Computed values

Calculations on trigonal SnTiSe₄ [P3m1, no. 156] (+2.25% uniaxial strain along [0001]) with LDA yield a strain energy per atom of 0.559 meV per atom and a stress along the uniaxial loading direction (positive for tension) of 0.607 GPa.
Calculations on Li2TiMoO6 [P4/mmm] (at 10 GPa) with vdW-DF (remark: doubtful) yield a density of states N(E) averaged over approximately E_F ± 0.2 eV of 0.084 states/eV per atom.
Calculations on orthorhombic Al₁₁NiTa₄ [C222, no. 21] (-2% biaxial strain in the (001) plane) with GGA-PBE yield a calculated E_gap of 0.00 eV.
With MACE-MPA-0 (machine-learned potential), we obtain for siderite (iron carbonate) an average volume per atom of 10.1 Å^3/atom. In the lab, it shows a volume of 9.75 Å³/atom (diffraction).
Calculations on trigonal ordered CdS₀.₅Se₀.₅ [P3m1, no. 156] (+0.75% biaxial strain in the (11-20) plane) with MACE-MPA-0+D3(BJ) (machine-learned potential) yield an average volume per atom of 27.2 Å^3/atom.
Calculations on orthorhombic mercury thiogallate [Ama2, no. 40] (+2.4% biaxial strain in the (001) plane, other dimensions held) with r²SCAN (remark: doubtful) yield a strain energy per atom of 6.442 meV per atom.
Calculations on monoclinic sodium nickel oxide with GGA-PBEsol yield an average volume per atom of 9.8 Å^3/atom. Experimentally, it has a volume of 9.98 Å³/atom (diffraction).
With PBE+D3(BJ), we obtain for orthorhombic ordered W₀.₇₅Mo₀.₂₅S₂ [Imm2, no. 44] (+2.25% biaxial strain in the (010) plane, other dimensions held) an electron band mass of 0.54 m₀.
With SevenNet-l3i5 (machine-learned potential), we obtain for trigonal AlLu₂N₃ [P-3m1, no. 164] (at 3 GPa) a lowest zone-centre optic mode frequency (negative when imaginary) of 93.70 cm^-1.
With PET-OMat-S (machine-learned potential), we obtain for Cd5Sn [R32] a G_VRH of 2.63 GPa, a modulus of elasticity (Hill average) of 7.73 GPa, a C11 of 52.88 GPa, a C12 of 44.80 GPa, a C13 of 33.25 GPa and a C33 of 54.93 GPa.
With PET-OMat-S (machine-learned potential), we obtain for rhombohedral Sn₃Zr₃N₈ [R-3m, no. 166] a B_0 of 172 GPa.
Calculations on Ti2TaMoSe8 [Pmm2] with rev-vdW-DF2 yield a longest Se bond length in the first coordination shell of 2.601 Å.
Calculations on orthorhombic ordered Na₀.₇₅Rb₀.₂₅F [Cmmm, no. 65] with PBE+D3 yield an average volume per atom of 15.3 Å^3/atom.
Calculations on monoclinic VZr₂HfN₄ [C2/m, no. 12] with SCAN yield a density of states N(E) averaged over approximately E_F ± 0.2 eV of 0.202 states/eV per atom, a spin polarisation near the Fermi level of -40.18 % and a highest spin moment of any atom of 1.989 μ_B.
Calculations on rhombohedral LaRbS₂ [R-3m, no. 166] (-0.8% uniaxial strain along [0001]) with GGA-PBEsol yield an average volume per atom of 29.6 Å^3/atom. When unstrained LaRbS2 (R-3m) is measured, the volume is 30.54 Å³/atom (293 K, diffraction).
With PET-MAD-S 1.6 (machine-learned potential), we obtain for orthorhombic ordered Si₀.₅Sn₀.₅ [Pmma, no. 51] (-2.4% biaxial strain in the (001) plane) a strain energy per atom of 9.613 meV per atom and an average in-plane stress (tensile positive) of -2.386 GPa.
With HSE03, we obtain for a sheet of Ga2SeS (-2% biaxial strain in its plane) (remark: doubtful) a valence band maximum below the vacuum level of 6.40 eV.
Calculations on monoclinic ordered Ga₀.₅Al₁.₅O₃ [Cm, no. 8] with GGA-PBEsol yield an electron band mass of 0.35 m₀.
Calculations on M-type LuTaO4 [C2/c] with GGA-PBEsol yield a relative energy E_rel (reference: Pc structure) of -27.74 meV per atom.
With GGA-PBE, we obtain for orthorhombic Mo₂WNb [Cmm2, no. 35] (+1.5% uniaxial strain along [100]) an a-axis lattice constant of 3.240 Å, a cell length b of 4.512 Å, a unit-cell parameter c of 9.027 Å, a D_calc of 11.79 g/cm^3, an average nearest-neighbour interatomic distance of 2.741 Å and a shortest Nb–X distance (X in the first shell) of 2.778 Å.
Calculations on Ag3Cu3Sn2 [Amm2] (-2% biaxial strain in the (010) plane) with GGA-PBE (remark: doubtful) yield a strain energy per atom of 3.607 meV per atom.
Calculations on WSn3O8 [Pmmm] (+1% biaxial strain in the (100) plane) with PET-OMAD-S (machine-learned potential) yield an average volume per atom of 12.3 Å^3/atom.
With GGA-PBEsol, we obtain for rhombohedral GaIn₂ScO₆ [R3, no. 146] (-2% uniaxial strain along [1-100]) (remark: doubtful) a harmonic average of the effective mass of holes over crystal directions of 1.822 m₀.
With MACE-MPA-0 (machine-learned potential), we obtain for orthorhombic ordered Ta₀.₅Nb₀.₅MoP₂ [Amm2, no. 38] (+3% biaxial strain in the (001) plane, other dimensions held) a strain energy per atom of 38.95 meV per atom and an average in-plane stress (tensile positive) of 12.74 GPa.
Calculations on cubic ordered Ge₀.₅Sn₀.₅O₂ [F-43m, no. 216] with PBE+SOC (remark: doubtful) yield a harmonic average of the effective mass of holes over crystal directions of 2.649 m₀.
With GGA-PBE, we obtain for gallium arsenide (-3% biaxial strain in the (001) plane) a strain energy per atom of 15.40 meV per atom and an average in-plane stress (tensile positive) of -3.543 GPa.
With LDA, we obtain for monoclinic ordered Mg₀.₃₇₅Cd₀.₅Hg₀.₁₂₅Se [Pm, no. 6] an electron band mass of 0.09 m₀.
With revPBE, we obtain for tetragonal Al₆CuPt₂ [I4/mmm, no. 139] a density of states N(E) averaged over approximately E_F ± 0.2 eV of 0.366 states/eV per atom.
Calculations on tetragonal Sb₂OTe₂ [P4/nmm, no. 129] with PBE+D3(BJ) yield an average volume per atom of 25.7 Å^3/atom.
Calculations on tetragonal MgK₂H₄ [I4/mmm, no. 139] (+3.6% biaxial strain in the (001) plane, other dimensions held) with GGA-PBEsol (remark: without LO-TO splitting) yield an ω_max(Γ) of 1031 cm^-1.
Calculations on monoclinic WZr₄HfN₆ [Pm, no. 6] with GGA-PBEsol yield a density of states N(E) averaged over approximately E_F ± 0.4 eV of 0.339 states/eV per atom.
With LDA, we obtain for hexagonal SnAl₃IrMn₃ [P-6m2, no. 187] a magnetization M of 0.65 μB per atom.